Computed values

C2Si [Imm2, #44] / r2SCAN / heat of formation 0.13 eV atom⁻¹
TaSiC2 [P63mc, #186] / PBEsol (remark: doubtful: it includes the strain energy of another functional's geometry) / heat of formation 0.11 eV atom⁻¹
SnPb [I-4m2, #119] / PW91 (remark: doubtful: it includes the strain energy of another functional's geometry) / heat of formation 0.10 eV atom⁻¹
HfSiCSn [P3m1] / rev-vdW-DF2 / heat of formation 0.50 eV atom⁻¹
AlZnEuP2 [P2/m, #10] / SevenNet-l3i5 (machine-learned potential) (remark: doubtful: it relaxed to a cell whose proportions differ from the given one's by over 8%) / heat of formation -0.74 eV atom⁻¹
ZrSnSe4 [P-4m2] / PBEsol / heat of formation -0.66 eV atom⁻¹
ordered Sn0.5Si0.5Se2 [Cmmm, #65] / PBEsol (remark: doubtful: it includes the strain energy of another functional's geometry) / heat of formation -0.10 eV atom⁻¹
ferroelectric NbLiO3 [R3c, #161] / PW91 / heat of formation -2.68 eV atom⁻¹; vs experimental value: formation enthalpy = -1342 kJ/mol (rhombohedral, powder, 298 K, oxide melt solution calorimetry with thermochemical cycle)
B2 NiMn [Pm-3m] / PBE / heat of formation -0.05 eV atom⁻¹
pyrochlore Lu2Zr2O7 [Fd-3m] / LDA (remark: doubtful: it includes the strain energy of another functional's geometry) / heat of formation -3.81 eV atom⁻¹
Ge3N4 [I-43d, #220] / rev-vdW-DF2 / heat of formation -0.08 eV atom⁻¹; vs experimental value: Ge3N4 (phase not stated): formation enthalpy = -15.1 kcal/mol (298 K)
FeLi4Te3O12 [P2, #3] / PBE+U / heat of formation -1.81 eV atom⁻¹
MgSnO2 [P21/m, #11] / PBE+D3(BJ) / heat of formation -1.88 eV atom⁻¹
Sr2SnPbO6 [Fm-3m] / LAK / heat of formation -2.21 eV atom⁻¹
TiNbCo4 [F-43m] / vdW-DF-cx (remark: doubtful: it includes the strain energy of another functional's geometry) / heat of formation -0.27 eV atom⁻¹
ordered CdS0.75Te0.25 [P3m1, #156] / AM05 (remark: doubtful: it includes the strain energy of another functional's geometry) / heat of formation -0.52 eV atom⁻¹